| Crystal | Symmetry | Case | Theory | Remark | Result | measured |
|---|---|---|---|---|---|---|
| Ga3AlAs4 | P3m1 | +1.5% uniaxial strain along [0001], other dimensions held | TPSS | - | theoretical band gap 0.62 eV | Ga0.75Al0.25As (alloy, F-43m): band gap = 1.81 eV (film, 300 K, direct, reflectivity) |
| AsGaAl₂N₄ | No. 6 | - | WC | doubtful: it includes the strain energy of another functional's geometry | energy of formation -0.54 eV per atom | - |
| TiNiNa₂O₄ | No. 10 | - | RPBE+U | - | largest spin moment on one atom 1.795 μB | - |
| MoW₃VC₄N | No. 8 | uniaxial strain ∥ [100]: +1.5% | r²SCAN | - | longest distance from Mo to its first shell of neighbours 2.222 Å; mean transverse strain -0.280 % | - |
| Ga6BSi2 | P-62m | - | PET-OMat-S (machine-learned potential) | - | lowest optical phonon at the zone centre (negative if imaginary) -43.87 cm⁻¹ | - |
| ordered ZnSe₀.₅Te₀.₅ | No. 160 | -2% biaxial strain parallel to (0001) | GGA-PBE | - | strain normal to the (0001) plane 1.216 % | - |
| CSi₇ | No. 8 | - | WC | - | density of states within about 0.2 eV of the Fermi level 0.069 states/eV per atom | - |
| CoCd₂MgO₄ | No. 8 | uniaxial strain ∥ [001]: -1.5% | GGA-PBEsol | - | longest distance from Cd to its first shell of neighbours 2.242 Å; mean transverse strain 0.652 % | - |
| hcp Ru | No. 194 | - | TPSS | - | volume 13.6 Å³ per atom | volume = 13.57 Å³/atom (diffraction) |
| ScYN₂ | No. 156 | +3% uniaxial deformation along [0001], cell otherwise fixed | GGA-PBE | doubtful: the gap is so narrow that the bands may be crossed or inverted | theoretical band gap 0.08 eV | - |
| NiCo₂CrB₄ | No. 6 | - | GGA-PBEsol | - | theoretical band gap 0.00 eV | - |
| Zn₂Cd₄S₃Se₃ | No. 156 | applied [112̄0]–[0001] shear of +3% | GGA-PBEsol | - | mean distance to the nearest neighbour 2.481 Å; shortest distance from Cd to its first shell of neighbours 2.510 Å; longest distance from Cd to its first shell of neighbours 2.637 Å | - |